DFT results

| Compound | Space group | Method | Remark | Magnetic moment [μB/atom] | observed |
|---|---|---|---|---|---|
| CsCrO3Cl | P21/c | r2SCAN+rVV10 | - | 0.0 | - |
| Zn4Ba4N | I4/mmm | r2SCAN+rVV10 | - | 0.0 | - |
| NpLa2O6 | C2/m | HSE06 | the magnetic order is undecided | 0.1 | - |
| BaTa2Nb2O6 | P4/mmm | r2SCAN | - | 0.0 | - |
| V2ScO4 | I41/amd | r2SCAN | - | 0.0 | - |
| FePt (iron platinum) | R-3m | r2SCAN | - | 1.7 | FePt (P4/mmm): saturation moment per atom 1.7 μB (magnetization) |
| Ga4HgAs4S | Cm | r2SCAN+rVV10 | - | 0.0 | - |
| Fe4Co8Ga3Si | R-3m | r2SCAN | - | 1.3 | - |